Simulation summary

monoclinic SnSi5C3Ge3 (space group Cm, No. 8) / rSCAN / DOS near EF (about ±0.4 eV) 0.092 states/eV per atom
tetragonal zinc indium sulfide (space group I41/amd, No. 141), zinc-site lithium (Li_Zn), 1 of 4 replaced / HSEsol / calculated largest energy gap near the Fermi level 2.236 eV / calculated occupied-unoccupied gap 0.000 eV / total magnetic moment per cell 1 Bohr magnetons / highest spin moment of any atom 0.092 Bohr magnetons; vs measured: undoped ZnIn2S4 (phase not stated): band gap 2.6 eV (single crystal, photoelectric measurements)
monoclinic Ga2Al2GeO8 (space group C2/m, No. 12), neutral oxygen vacancy (V_O) (next to 2 Al and 1 Ge), 39-atom cell, μi = μi(pure element) / SevenNet-l3i5 (machine-learned potential) / defect formation energy 5.05 eV
B4P3N (space group P-43m) / PW91 (remark: doubtful: it includes the strain energy of another functional's geometry) / ΔE_mix vs. F-43m BN and F-43m BP 337.0 meV/atom
1T-tin disulfide, sulfur-site phosphorus (P_S), doped with 25% phosphorus and biaxially strained by -1.6% in the (0001) plane / PBE+D3(BJ) / length of lattice vector a 3.609 Å / cell parameter along the c axis 5.900 Å / average bond length at the dopant site (3 nearest neighbors) 2.695 Å / per-atom volume change ΔV/V0 0.189 %
Fe2P-type barium chloride / GW (G0W0@PBE) / calculated VBM–CBM gap 6.73 eV
monoclinic Zr2SnPtS8 (space group C2/m, No. 12), two-dimensional crystal, 1-layer / r2SCAN+D3(BJ) / mean nearest-neighbour distance 2.470 Å / geometric thickness (center to center of the outermost atoms) 2.980 Å / length of lattice vector a 7.245 Å / b 12.47 Å
HfN (space group Immm) / MACE-MPA-0 (machine-learned potential) / cell volume per atom 11.6 Å³ per atom; vs measured: HfN (Fm-3m): volume 11.53 Å³/atom (diffraction)
MoGeSi (space group I4mm), Nb substituting for Mo, 1 in 9 / PBEsol / length of lattice vector a 3.252 Å / cell parameter along the c axis 8.050 Å / average bond length at the dopant site (10 nearest neighbors) 2.674 Å / per-atom volume change ΔV/V0 0.878 %
orthorhombic WGeSi (space group Cmmm, No. 65) / PBE / cell volume per atom 14.6 Å³ per atom
monoclinic ordered Sn0.25Ge0.75Te (space group Cm, No. 8), neutral tellurium vacancy (V_Te) (site 2 of 3), 24-atom cell, μi = μi(pure element) / PBEsol / defect formation energy 1.77 eV
Zn3CdTe4 (space group P-43m) / PBEsol / formation energy -0.39 eV atom⁻¹
WSSe, two-dimensional crystal / r2SCAN (remark: doubtful) / electron affinity (EA) 3.49 eV
monoclinic ordered In0.25Ga0.75N (space group Cm, No. 8) / MS2 (remark: doubtful: it includes the strain energy of another functional's geometry) / formation energy -0.28 eV atom⁻¹
triclinic Cs4GaB3Se12 (space group P1, No. 1) / SevenNet-0 (machine-learned potential) / G_VRH 3.37 GPa / E_VRH 9.04 GPa / highest phonon frequency at q = 0 for the cell used in the calculation 524.9 cm⁻¹ / ΔE_mix vs. P21/c CsBSe3 and P21/c CsGaSe3 3.699 meV/atom / Hill-averaged Poisson ratio 0.342 / polycrystalline P-wave velocity 1.858 km/s
rhombohedral ScAlIn2O6 (space group R3, No. 146) / PBEsol / average electron effective mass 0.30 m0
rhombohedral ordered Ga0.5Al0.5As (space group R3m, No. 160), neutral arsenic antisite on the gallium site (As_Ga) (site 2 of 2), 32-atom cell, μi = μi(pure element) / PBEsol / defect formation energy 1.98 eV
InTaO2S2 (space group Cmmm), (100) surface, 6.8 Å film / PBE / VBM depth below vacuum 7.25 eV
orthorhombic ordered In0.625Sc0.375N (space group Cmm2, No. 35), indium-site zinc (Zn_In) (site 3 of 4), doped with 10% zinc / PW91 (remark: doubtful) / total magnetic moment per cell 0.333 Bohr magnetons / highest spin moment of any atom 0.103 Bohr magnetons
ordered Sn0.5Ge0.5S0.5Se1.5, two-dimensional crystal / PBE (remark: doubtful) / VBM depth below vacuum 5.77 eV
orthorhombic ditantalum boride(001) surface (space group Pbcn, No. 60), 11.3 Å thick / PBE / DOS near EF (about ±0.2 eV) 0.575 states/eV per atom
ScNbSi2 (space group Pmn21), (100) surface, 5.5 Å film / PBE / mean nearest-neighbour distance 2.523 Å / film thickness measured between the outermost atomic centers 3.938 Å / minimum interatomic distance 2.406 Å
monoclinic ordered InSe0.75S0.25 (space group Cm, No. 8), two-dimensional crystal, 1-layer / HSE06@PBE (remark: doubtful) / electron affinity (EA) 4.12 eV
trigonal ordered Sn0.375Si0.125Ge0.5 (space group P3m1, No. 156), neutral tin antisite on the silicon site (Sn_Si), 32-atom cell, μi = μi(pure element) / PBE / defect formation energy 0.13 eV